DFT results

tetragonal ZrO$_{2}$, uniaxial strain ε = +1% along [110] / PET-OMat-S (machine-learned potential) / mean atomic volume: 11.6 Å³ per atom [measured: unstrained ZrO2 (P42/nmc): volume = 11.16 Å³/atom (diffraction)]
GeCrTe$_{3}$, 2D sheet, under an in-plane biaxial strain of +4% / revPBE / E$_{vac}$ − E$_{CBM}$: 4.61 eV
HfNbTi$_{2}$O$_{8}$ [Cmm2, #35], [100]–[001] shear strain: +1.5% / r2SCAN+D3(BJ)-ATM (remark: doubtful) / DOS within ~0.4 eV of E$_{F}$: 0.296 states/eV per atom / spin polarization ratio near the Fermi energy: 70.21 %
Cu$_{2}$S [Cmcm, #63] / SevenNet-l3i5 (machine-learned potential) / mean atomic volume: 16.6 Å³ per atom [measured: Cu2S (P43212): volume = 15.02 Å³/atom (diffraction)]
BGaAl$_{2}$Sb$_{4}$ [Cm, #8] / r2SCAN (remark: doubtful: the gap is so narrow that the bands may be inverted) / average electron effective mass: 0.22 m_0
cubic RbPbI$_{3}$ / PBE+D3 / average electron effective mass: 0.16 m_0
InGa$_{2}$P$_{2}$As [Imm2, #44], uniaxial strain ε = -2.4% along [100] / PBEsol / cell length a: 3.884 Å / b: 3.999 Å / c-axis length: 17.24 Å / mass per unit volume: 4.851 g cm⁻³ / mean nearest-neighbour distance: 2.402 Å / minimum first-shell distance around Ga: 2.359 Å
NaMgSb [P4/nmm, #129] / PBE / cell length a: 4.658 Å / c-axis length: 7.696 Å / mass per unit volume: 3.363 g cm⁻³ / mean nearest-neighbour distance: 3.010 Å / minimum first-shell distance around Mg: 2.914 Å / maximum first-shell Mg–neighbour separation r$_{max}$: 3.598 Å [measured: a = 4.653 Å]